DFT results

Nb₃GaN [Cmcm, no. 63], -1.6% (001) biaxial strain / optB88-vdW / density of states within about 0.2 eV of the Fermi level: 0.502 states/eV per atom
V₂Cr₂C₃ [C2/m, no. 12], +1% (001) biaxial strain / r²SCAN / volume: 10 Å³ per atom
PbZnBiH [P3m1, no. 156] / PET-OMat-S (machine-learned potential) (remark: without LO-TO splitting) / highest zone-center phonon frequency: 1258 cm⁻¹
Ba5Sb2OSe [P4/mmm] / PBEsol / volume: 36 Å³ per atom
BaCa₂ScO₄F [I4/mcm, no. 140] / HSE06 / volume: 15 Å³ per atom
ordered Sn₀.₅Si₁.₅GeC [Cm, no. 8], pressurized to 6 GPa / WC / calculated band gap: 0.0 eV
Cs₂In₂Bi₂S [I4/mmm, no. 139] / SOGGA / calculated band gap: 0.0 eV
BaZrN2 [R-3m] / LDA / lowest optical phonon at the zone centre (negative if imaginary): 68.90 cm⁻¹
MgAgInSe₂S [P1, no. 1], P1-type order, 50% pairs of dissimilar atoms / r²SCAN / formation energy: -0.9 eV per atom
Sr₂RuCuZn₆ [C2/m, no. 12] / PBEsol / density of states within about 0.2 eV of the Fermi level: 0.489 states/eV per atom
C₁₀H₆Cl₂N₂S₂ [P1̄, no. 2], pressurized to 2 GPa / optB88-vdW / mean electron effective mass: 0.81 electron masses
Zr₆FeSb₂ [P6̄2m, no. 189] / HISS / density of states within about 0.2 eV of the Fermi level: 0.493 states/eV per atom
ordered In₀.₄Ga₀.₆P [Cm, no. 8] / HSE06 (remark: doubtful: the k-mesh, or the interpolation on it, may be too coarse) / calculated smallest direct gap: 2.048 eV [experimental value: In0.4Ga0.6P (alloy, F-43m): band gap 1.85 eV (approximate, 30-35 nm film made by In ion implantation into GaP(111) and annealing)]
ordered SnSe₀.₅Te₀.₅, ultrathin sheet, biaxially strained in plane by -1% / PBEsol / hole mass (harmonic mean over directions): 0.066 m_e / energy relative to the unstrained cell: 1.889 meV/atom / mean in-plane stress, positive in tension: -0.641 N/m
ordered In₀.₇₅Al₀.₂₅P₀.₅Sb₀.₅ [P4̄m2, no. 115] / MACE-MPA-0 (machine-learned potential) / bulk modulus: 56 GPa
alpha-quartz GeO2 [P3121], +1.5% uniaxial strain along [1-100] / r²SCAN / mean electron effective mass: 0.41 electron masses
Y₄CoCuPd [P2/m, no. 10] / PBEsol / volume: 22 Å³ per atom
Zr₂BiAs [R3̄m, no. 166] / SCAN+rVV10 / volume: 23 Å³ per atom
Na₂ZnSnSe₄ [I4̄2m, no. 121] / AM05 / formation energy: -0.8 eV per atom
Cu₂HgSnS₄ [Ama2, no. 40] / PET-OMat-S (machine-learned potential) / formation energy: -0.2 eV per atom
NaLi₂InF₆ [R3, no. 146] / SevenNet-0 (machine-learned potential) / formation energy: -2.7 eV per atom
LiAgIn2Sn2Se8 [Imm2] / PBEsol / calculated smallest direct gap: 0.383 eV
Ru₃ZnSi₂ [P4/mmm, no. 123] / MS-PBEl / calculated band gap: 0.0 eV
ordered Mg₀.₅Zn₀.₅Te [Pmn2₁, no. 31], +3% [100] uniaxial strain, lateral dimensions fixed / PBEsol / energy relative to the unstrained cell: 4.967 meV/atom / uniaxial stress, positive in tension: 1.933 GPa
CsInZnSe₂ [Cmme, no. 67] / r²SCAN / calculated band gap: 0.3 eV
ordered In₀.₇₅Al₀.₂₅P₀.₇₅As₀.₂₅ [Pmm2, no. 25], in the unit cell of Ga₃AlP₃As / r²SCAN / bulk modulus: 143 GPa
KTlGe₂H₆ [Pm, no. 6] / PET-OMat-S (machine-learned potential) / formation energy: 0.0 eV per atom
Al₂Si₄Se₁₁ [P1̄, no. 2] / r2SCANh / calculated band gap: 2.5 eV
V₅Pd [P4/mmm, no. 123], +1.6% (001) biaxial strain / r2SCAN+rVV10 / density of states within about 0.2 eV of the Fermi level: 1.043 states/eV per atom
α-WCl₆, pressurized to 4.5 GPa / r2SCAN+D3(BJ) / volume: 21 Å³ per atom [experimental value: WCl6 (R-3) at ambient pressure: volume 25.50 Å³/atom (diffraction)]
HgCN₂ [P2₁/c, no. 14] / r2SCAN+rVV10 / median energy of the optical transitions: 6.625 eV
La₂CuN₃ [Immm, no. 71] / PBEsol / density of states within about 0.2 eV of the Fermi level: 0.661 states/eV per atom / largest spin moment on one atom: 0.097 μB